Computed values

Measurements on unstrained RuAl (Pm-3m) find a band gap of 0 eV (metallic, no gap). Within LDA, B2 RuAl (Pm-3m, no. 221) (under biaxial strain of -2% in the (001) plane) is found to have a calculated band gap of 0.00 eV.

Within PBE+D3(BJ), Al2PAs (Pmn21) is found to have a calculated band gap of 1.65 eV.

Within HSE06, cubic CsSnBr3 (Pm-3m) (+2.4% biaxial strain in the (001) plane, other dimensions held) is found to have a calculated band gap of 1.26 eV.

Within WC, T2-MgAl2C2 (P-3m1, no. 164) is found to have a calculated band gap of 1.68 eV.

tetragonal MnPtBi (P4_2/mmc, no. 131) was studied in PBEsol, where its calculated band gap equals 0.00 eV.

Within HSE06@PBE, monoclinic LuInO3 (C2/m, no. 12) is found to have a calculated band gap of 4.15 eV.

Within WC, cubic VPtSi (F-43m, no. 216) (cell parameters taken from VCoSi) is found to have a calculated band gap of 0.00 eV.

Within PBE, rhombohedral Sb3As (R-3m, no. 166) (under biaxial strain of -1.5% in the (0001) plane) is found to have a calculated band gap of 0.00 eV.

Within PBE+D3(BJ), Ti3MoS8 (P-6m2) (on the lattice of W3MoS8) is found to have a calculated band gap of 0.00 eV.

rhombohedral CsGeBr3 (R3m) was studied in GW (G0W0@PBE), where its calculated band gap equals 2.67 eV.

Cd3Hg2S4Se (R3m) was studied in revPBE+D3(BJ), where its calculated band gap equals 0.18 eV.

As measured, unstrained AlF3 (R-3c) has a band gap of 11.0 eV (approximate value). Within GW (G0W0@LDA), cubic AlF3 ([001] axis strained uniaxially by -1.5%) is found to have a calculated band gap of 12.53 eV.

Within r2SCAN, tetragonal ScCu2 (I4/mmm, no. 139) is found to have a calculated band gap of 0.00 eV.

cubic Pt3Fe (Pm-3m, no. 221) (cell parameters taken from Ni3Fe) was studied in PBEsol, where its calculated band gap equals 0.00 eV.

trigonal TaW3Mo2N6 (P3m1, no. 156) (under biaxial strain of +1.6% in the (0001) plane) was studied in r2SCAN, where its calculated band gap equals 0.00 eV.

Within HSE06@PBE, rhombohedral CdZnSi2O6 (R3, no. 146) is found to have a calculated band gap of 4.78 eV.